DFT results

compound & space group & case & expt. & functional & result \\
\hline
In$_2$Ga$_5$As$_7$ & #160 & -1% (0001) biaxial strain & - & GFN1-xTB (tight binding) & energy relative to the unstrained cell 1.692 meV/atom; mean in-plane stress, positive in tension -1.128 GPa \\
SnSSe & - & 2D form, +1% in-plane biaxial strain & - & revPBE & computed band gap 1.1 eV \\
TaNbW2C2N2 & Pmm2 & +4.5% biaxial strain in the (001) plane & - & r²SCAN & lattice constant a 2.988 Å; lattice constant b 3.068 Å; lattice constant c 9.946 Å; density 12.63 g/cm³; mean distance to the nearest neighbour 2.232 Å; shortest distance from Ta to its first shell of neighbours 2.207 Å \\
Ti$_3$Nb$_2$N$_5$ & #166 & -2.4% (10$\bar{1}$0) biaxial strain & - & PET-MAD-S 1.6 (machine-learned potential) & energy relative to the unstrained cell 14.54 meV/atom; mean in-plane stress, positive in tension -9.921 GPa \\
zinc-blende InAs & F-43m & - & volume = 27.79 Å³/atom (diffraction) & PET-OMat-S+D3(BJ) (machine-learned potential) & volume 29 Å³/atom \\
TiSi$_2$TaC$_4$ & #156 & ε$_{biax}$ = +1.6% in the (11$\bar{2}$0) plane, all other strains zero & - & GGA-PBE & density of states within about 0.2 eV of the Fermi level 0.292 states/eV per atom; energy relative to the unstrained cell 8.130 meV/atom; mean in-plane stress, positive in tension 6.838 GPa \\
Zn2Cl3Br & P-6m2 & - & - & PBEsol+D3(BJ) & formation energy -0.9 eV/atom \\
Al$_7$PAs$_6$ & #44 & - & - & PET-OMat-S (machine-learned potential) & formation energy -0.5 eV/atom \\